First-principles data

Q: What does PBE+U give for Rb2EuZn7 (Cmcm)?
A: The a is 4.709 Å, the b is 11.29 Å and the length of lattice vector c is 20.66 Å.

Q: What does GGA-PBE give for Al5NP4 (Imm2) (+1.6% uniaxial strain along [010])?
A: The a is 3.731 Å, the b is 19.16 Å, the length of lattice vector c is 5.167 Å, the volumetric mass density is 2.452 g/cc, the mean nearest-neighbor separation is 2.200 Å and the minimum first-shell distance around N is 1.938 Å.

Task: estimate the PBE+U result for Gd2NdAl12 (Immm).
Answer: a 4.245 Å, b 11.45 Å and length of lattice vector c 12.59 Å

As measured, ZnTe (P63mc) has a = 4.31, c = 7.09 Å (wurtzite, 298 K). As measured, ZnTe (cubic, F-43m) has a density of 5.636 g/cm³ (single crystal, 298 K).
Task: estimate the GGA-PBEsol result for wurtzite ZnTe (P63mc).
Answer: a 4.280 Å, length of lattice vector c 7.046 Å, volumetric mass density 5.732 g/cc and mean nearest-neighbor separation 2.627 Å

In the lab, LaSO (Cmce) shows a = 13.215, b = 5.943, c = 5.938 Å (diffraction, on the paper's own axes).
Q: What does r²SCAN give for LaSO (Cmce) (-2.25% biaxial strain in the (001) plane)?
A: The a is 12.96 Å, the b is 5.811 Å, the length of lattice vector c is 6.039 Å, the volumetric mass density is 5.463 g/cc, the mean nearest-neighbor separation is 2.277 Å and the minimum first-shell distance around La is 2.375 Å.

As measured, ZrPtSi (Pnma) has a = 6.597, b = 3.902, c = 7.54 Å (295 K, diffraction, on the paper's own axes).
Task: estimate the GGA-PBEsol result for ZrPtSi (Pnma) (+0.75% (001) biaxial strain).
Answer: a 6.633 Å, b 3.916 Å, length of lattice vector c 7.497 Å, volumetric mass density 10.72 g/cc, mean nearest-neighbor separation 2.569 Å and minimum first-shell distance around Si 2.475 Å

Task: estimate the GGA-PBE result for GdInN2 (R-3m) (+2% biaxial strain in the (0001) plane).
Answer: a 3.553 Å, length of lattice vector c 16.06 Å, volumetric mass density 8.517 g/cc, mean nearest-neighbor separation 2.446 Å, minimum first-shell distance around N 2.443 Å and distance from nitrogen to the furthest atom in its first coordination sphere 2.455 Å

Q: What does GGA-PBE give for Sc4Fe2InAl (Pmmm) (-1.2% biaxial strain in the (010) plane)?
A: The a is 3.178 Å, the b is 6.487 Å, the length of lattice vector c is 6.918 Å, the volumetric mass density is 5.045 g/cc, the mean nearest-neighbor separation is 2.774 Å and the minimum first-shell distance around Fe is 2.686 Å.

Q: What does GGA-PBE give for Sr2PdZnSi6 (Cm) (under an applied pressure of 5 GPa)?
A: The a is 10.65 Å, the b is 4.319 Å, the length of lattice vector c is 8.555 Å, the volumetric mass density is 4.743 g/cc, the mean nearest-neighbor separation is 2.585 Å and the minimum first-shell distance around Si is 2.416 Å.

Task: estimate the rev-vdW-DF2 result for Al3B5N8 (C2).
Answer: a 11.20 Å, b 4.662 Å, length of lattice vector c 5.473 Å, volumetric mass density 2.927 g/cc, mean nearest-neighbor separation 1.538 Å and lattice parameter β (conventional cell) 101.2 °

Task: estimate the GGA-PBEsol result for SnZn3O4 (P3m1) (under an applied pressure of 2 GPa).
Answer: a 3.257 Å, length of lattice vector c 11.32 Å, volumetric mass density 6.050 g/cc, mean nearest-neighbor separation 1.998 Å, minimum first-shell distance around O 1.954 Å and distance from oxygen to the furthest atom in its first coordination sphere 2.247 Å

Q: What does GGA-PBE give for Zn2SnGeO6 (R3) (-0.75% biaxial strain in the (0001) plane)?
A: The a is 5.176 Å, the length of lattice vector c is 13.85 Å, the volumetric mass density is 6.483 g/cc, the mean nearest-neighbor separation is 1.958 Å, the minimum first-shell distance around Zn is 1.991 Å and the distance from zinc to the furthest atom in its first coordination sphere is 2.008 Å.

Task: estimate the PBE+D3(BJ) result for Sn2S3Se (Pm) (+1% (100) biaxial strain).
Answer: a 5.795 Å, b 3.746 Å, length of lattice vector c 6.479 Å, volumetric mass density 4.870 g/cc, mean nearest-neighbor separation 2.614 Å and minimum first-shell distance around Se 2.701 Å

Q: What does GGA-PBE give for Mg3CdZn2O6 (P3m1) (ε_[11-20] = -0.5%, uniaxial)?
A: The a is 3.344 Å, the length of lattice vector c is 16.14 Å, the volumetric mass density is 4.395 g/cc, the mean nearest-neighbor separation is 2.010 Å, the minimum first-shell distance around Cd is 2.162 Å and the distance from cadmium to the furthest atom in its first coordination sphere is 2.263 Å.

Task: estimate the GGA-PBE result for Ti2HfMoSi4 (Pmm2).
Answer: a 3.590 Å, b 7.502 Å, length of lattice vector c 4.625 Å, volumetric mass density 6.434 g/cc, mean nearest-neighbor separation 2.592 Å and minimum first-shell distance around Si 2.552 Å

Q: What does GGA-PBE give for Ge3C2 (Cm) (+1.5% (001) biaxial strain)?
A: The a is 19.75 Å, the b is 3.128 Å, the length of lattice vector c is 4.817 Å, the volumetric mass density is 5.570 g/cc, the mean nearest-neighbor separation is 1.956 Å and the minimum first-shell distance around C is 1.499 Å.

Task: estimate the GGA-PBE result for Sn3Ge3N8 (Pm) (+1.5% biaxial strain in the (100) plane).
Answer: a 8.447 Å, b 3.334 Å, length of lattice vector c 8.665 Å, volumetric mass density 5.398 g/cc, mean nearest-neighbor separation 1.920 Å and minimum first-shell distance around Sn 2.008 Å

Q: What does r²SCAN give for Al3AsSb2 (P3m1)?
A: The a is 4.255 Å, the length of lattice vector c is 10.44 Å, the volumetric mass density is 4.054 g/cc and the mean nearest-neighbor separation is 2.567 Å.

Task: estimate the r²SCAN+D3(BJ) result for SnW2MoS8 (P3m1).
Answer: a 3.270 Å, length of lattice vector c 24.58 Å, volumetric mass density 6.120 g/cc, mean nearest-neighbor separation 2.447 Å, minimum first-shell distance around W 2.429 Å and distance from tungsten to the furthest atom in its first coordination sphere 2.429 Å

Task: estimate the r²SCAN result for Sn2Si5Ge (P3m1) (ε_[11-20] = -1%, uniaxial).
Answer: a 4.055 Å, length of lattice vector c 13.40 Å, volumetric mass density 3.946 g/cc, mean nearest-neighbor separation 2.446 Å, minimum first-shell distance around Si 2.381 Å and distance from silicon to the furthest atom in its first coordination sphere 2.599 Å

Q: What does r²SCAN+rVV10 give for MoReS4 (P-6m2) (under an applied pressure of 6 GPa)?
A: The a is 3.126 Å, the length of lattice vector c is 11.60 Å, the volumetric mass density is 6.941 g/cc, the mean nearest-neighbor separation is 2.384 Å and the average distance from the Mo site to its 6 nearest neighbors is 2.387 Å.

Q: What does PBE+U give for GdFe9Ge2 (I4_1/amd)?
A: The a is 10.14 Å and the length of lattice vector c is 6.312 Å.

Q: What does GGA-PBEsol give for Mn6SiSnC2 (P4/mmm) (-1.2% (001) biaxial strain)?
A: The a is 5.299 Å, the length of lattice vector c is 3.793 Å, the volumetric mass density is 7.804 g/cc, the mean nearest-neighbor separation is 2.030 Å, the minimum first-shell distance around Si is 2.608 Å and the distance from silicon to the furthest atom in its first coordination sphere is 2.649 Å.

Q: What does PBE+D3(BJ) give for W3MoTe8 (Pm) (under an applied pressure of 1.5 GPa)?
A: The a is 6.261 Å, the b is 3.472 Å, the length of lattice vector c is 13.19 Å, the volumetric mass density is 9.660 g/cc, the mean nearest-neighbor separation is 2.733 Å and the minimum first-shell distance around Te is 2.696 Å.